DFT results

* HfGeO4 (space group Cmmm): LDA mean electron mass 0.35 electron masses
* L21 AlRu2Ti: r2SCAN volume 14 Å³ per atom
* C6H2F4 (space group P21/c), at 4 GPa: r²SCAN+D3(BJ) volume 9 Å³ per atom [experiment: C6H2F4 (P21/c) at ambient pressure: volume 11.81 Å³/atom (173 K, diffraction)]
* Mn3Fe2Pt (space group P3m1): PET-OMat-S (machine-learned potential) (remark: not the ground state) bulk modulus 137 GPa